Computed values

Compound & Space group & Case & Theory & Result & lab value \\
\hline
monoclinic MgWO$_{4}$ & - & $\mathrm{Na_{Mg}}$, sublattice concentration 1/4 & HSE06 & calculated widest gap near the Fermi level 3.365 eV; calculated gap between filled and empty levels 1.279 eV; net spin moment of the cell 1 μB; largest spin moment on one atom 0.412 μB & MgWO4 (P2/c): optical gap 4.17 eV (at an unstated temperature, by ultraviolet–visible spectroscopy, on a sample made by solid-state reaction) \\
hexagonal Cs$_{3}$PoSe & P$\bar{6}$, No. 174 & neutral $\mathrm{Se_{Po}}$ (site 2 of 2), supercell size: 30 atoms & PBEsol & calculated widest gap near the Fermi level 0.894 eV; calculated gap between filled and empty levels 0.894 eV & - \\
rhombohedral barium nickel oxide Ba$_{3}$NiO$_{4}$ & R$\bar{3}$c, No. 167 & - & HSE06 & calculated widest gap near the Fermi level 3.483 eV; calculated gap between filled and empty levels 3.483 eV; largest spin moment on one atom 1.483 μB & - \\
pyrite-type ZnO$_{2}$ & - & - & DD-r2SCANH & calculated widest gap near the Fermi level 5.609 eV; calculated gap between filled and empty levels 5.609 eV & ZnO2 (Pa-3): band gap 4.6 eV (nanostructure, optical absorption) \\